We ran DFT (PBE) on InY2AlN4 (P-4m2, #115) (uniaxial strain ε = +0.5% along [100]) and found that its lattice constant c is 8.687 Å, its density is 5.123 g/cm³, its mean distance to the nearest neighbour is 2.136 Å, its shortest distance from Al to its first shell of neighbours is 1.961 Å, its longest distance from Al to its first shell of neighbours is 1.969 Å and its mean transverse strain is -0.250 %.
When W3Mo (R-3m) (+1.2% biaxial strain in the (11-20) plane) is calculated with r2SCAN meta-GGA, the lattice constant c is 2.783 Å, the density is 16.66 g/cm³, the mean distance to the nearest neighbour is 2.736 Å, the shortest distance from Mo to its first shell of neighbours is 2.736 Å, the longest distance from Mo to its first shell of neighbours is 2.783 Å and the strain normal to the (11-20) plane is -0.973 %.
We ran DFT (PBEsol) on Sn2Si3Ge5 (I-4m2) (+3% biaxial strain in the (100) plane) and found that its lattice constant c is 29.69 Å, its density is 4.570 g/cm³, its mean distance to the nearest neighbour is 2.503 Å, its shortest distance from Sn to its first shell of neighbours is 2.626 Å, its longest distance from Sn to its first shell of neighbours is 2.646 Å and its strain normal to the (100) plane is -1.959 %.
When InAl3O6 (R3, #146) ((10-10) biaxial strain, ε = +1.5%) is calculated with DFT (PBE), the lattice constant c is 13.66 Å, the density is 4.877 g/cm³, the mean distance to the nearest neighbour is 1.917 Å, the shortest distance from Al to its first shell of neighbours is 1.880 Å, the longest distance from Al to its first shell of neighbours is 2.077 Å and the strain normal to the (10-10) plane is -0.955 %.
When cristobalite-like GeSe2 (I-42d, #122) (uniaxial strain ε = -1.6% along [100]) is calculated with DFT (PBEsol), the lattice constant c is 9.758 Å, the density is 4.808 g/cm³, the mean distance to the nearest neighbour is 2.377 Å, the shortest distance from Ge to its first shell of neighbours is 2.377 Å, the longest distance from Ge to its first shell of neighbours is 2.378 Å and the mean transverse strain is 0.288 %. As measured, unstrained GeSe2 (I-42d) has a = 5.731, c = 9.691 Å (powder X-ray diffraction). As measured, unstrained GeSe2 (orthorhombic) has a density of 4.345 g/cm³.
We ran DFT (PBE) on PtNi3Al4 (P4/mmm) (-1% biaxial strain in the (100) plane) and found that its lattice constant c is 2.916 Å, its density is 7.813 g/cm³, its mean distance to the nearest neighbour is 2.513 Å, its shortest distance from Pt to its first shell of neighbours is 2.619 Å, its longest distance from Pt to its first shell of neighbours is 2.992 Å and its strain normal to the (100) plane is 1.477 %.
When 3R-MoSSe (R3m, #160) (uniaxial strain ε = +1% along [11-20]) is calculated with PBE+D3(BJ), the lattice constant c is 18.35 Å, the density is 6.225 g/cm³, the mean distance to the nearest neighbour is 2.441 Å, the shortest distance from S to its first shell of neighbours is 2.401 Å, the longest distance from S to its first shell of neighbours is 2.408 Å and the mean transverse strain is -0.226 %.
We ran DFT (PBEsol) on Hf2GeSiO8 (I-4, #82) ((110) biaxial strain, ε = +1.2%) and found that its lattice constant c is 10.53 Å, its density is 8.069 g/cm³, its mean distance to the nearest neighbour is 1.788 Å, its shortest distance from Ge to its first shell of neighbours is 1.775 Å, its longest distance from Ge to its first shell of neighbours is 1.779 Å and its strain normal to the (110) plane is -0.954 %.
We ran r2SCAN meta-GGA on NbMo3N4 (P-6m2, #187) ((10-10) biaxial strain, ε = -2%) and found that its lattice constant c is 11.21 Å, its density is 9.095 g/cm³, its mean distance to the nearest neighbour is 2.149 Å, its shortest distance from N to its first shell of neighbours is 2.121 Å, its longest distance from N to its first shell of neighbours is 2.203 Å and its strain normal to the (10-10) plane is 1.441 %.
We ran DFT (PBEsol) on chalcopyrite AgGaSe2 (I-42d, #122) (uniaxial strain ε = +1.6% along [100]) and found that its lattice constant c is 11.07 Å, its density is 5.682 g/cm³, its mean distance to the nearest neighbour is 2.479 Å, its shortest distance from Ga to its first shell of neighbours is 2.437 Å, its longest distance from Ga to its first shell of neighbours is 2.439 Å and its mean transverse strain is -0.678 %. In the lab, unstrained AgGaSe2 (chalcopyrite, I-42d) shows a = 5.992, c = 10.886 Å and a density of 5.84 g/cm³ (X-ray).
We ran DFT (PBE) on rhombohedral In2O3 ((10-10) biaxial strain, ε = -1%) and found that its lattice constant c is 14.62 Å, its density is 7.020 g/cm³, its mean distance to the nearest neighbour is 2.146 Å, its shortest distance from In to its first shell of neighbours is 2.143 Å, its longest distance from In to its first shell of neighbours is 2.297 Å and its strain normal to the (10-10) plane is 0.929 %. As measured, unstrained In2O3 (R-3c) has a = 5.487, c = 14.51 Å (diffraction). As measured, unstrained In2O3 (rhombohedral, R-3c) has a density of 7.31 g/cm³.
When KCu3O2 (R-3m, #166) is calculated with DFT (PBEsol) (remark: doubtful), the lattice constant c is 9.018 Å and the mean distance from the K site to its 2 nearest neighbours is 2.568 Å.